Calculated properties

At the SevenNet-0 (machine-learned potential) level, rhombohedral ordered Sn₀.₂₅Ge₀.₇₅Te in R-3m, #166 shows a K0 of 51 GPa. In the lab, Sn0.25Ge0.75Te (alloy, R3m) shows a bulk modulus of 34 GPa (resonant ultrasound spectroscopy at room temperature).
At the mTASK level, trigonal Sn₂AuCo₃ in P-3m1, #164 (FM spin arrangement) shows a total magnetic moment per atom of 0.57 μ_B/atom.
At the EAM (force field) level, Ag7Cu in C2/m (remark: without LO-TO splitting) shows a highest phonon wavenumber at q = 0 (without LO–TO splitting) of 181 cm⁻¹.
At the r2SCAN+rVV10 level, beta-SnS in Cmcm, #63 ([010] axis strained uniaxially by -0.8%) shows an onset of the high-absorption region (α ≥ 10/μm) of 1.427 eV, a power reflection coefficient at 589 nm of 49.51 %, a real part of the complex refractive index at 589 nm of 5.138, an absorption index k at 589 nm of 1.740, a real part of the complex refractive index at 193 nm of 1.258 and an absorption index k at 193 nm of 2.130. Measurements on unstrained SnS (orthorhombic) find a refractive index of 3.6 (single crystal, infrared, extrapolated to zero wavelength, excluding lattice and free-carrier parts, infrared reflection).